Ge2BiSbTe5 (R3m) was studied in rVV10, where its formation energy from the elements equals -0.13 eV per atom.
Within r2SCAN+SOC, In6SbAs5 (Cm) (remark: doubtful: it includes the strain energy of another functional's geometry) is found to have a formation energy from the elements of -0.22 eV per atom.
WNb (Cmmm) was studied in DFT (PBEsol), where its formation energy from the elements equals -0.05 eV per atom.
Within MS2, RbKPdBr3Cl (Pm) (remark: doubtful: it includes the strain energy of another functional's geometry) is found to have a formation energy from the elements of -1.36 eV per atom.
TlAsTe2 (R3m) was studied in vdW-DF3-opt1, where its formation energy from the elements equals -0.10 eV per atom.
Within LDA+SOC, LuLiSTe (P3m1) is found to have a formation energy from the elements of -1.56 eV per atom.
Measurements on NbB2 (P6/mmm) find a formation enthalpy of -0.7566 eV/atom (298 K, calorimetry). niobium diboride (I41/amd) was studied in DFT (PBEsol), where its formation energy from the elements equals -0.78 eV per atom.
ZnMg3STe3 (R3m) was studied in PET-OMAD-S (machine-learned potential), where its formation energy from the elements equals -0.82 eV per atom.
NiRu2W (P4/mmm) was studied in DFT (PBEsol), where its formation energy from the elements equals -0.05 eV per atom.
GaInAs2 (Cm) was studied in DFT (PBEsol), where its formation energy from the elements equals -0.24 eV per atom.
Within SevenNet-0 (machine-learned potential), ZrLuSbO6 (P312) is found to have a formation energy from the elements of -2.70 eV per atom.
HfMnPt2 (I4/mmm) was studied in HSE06 hybrid DFT, where its formation energy from the elements equals -1.02 eV per atom.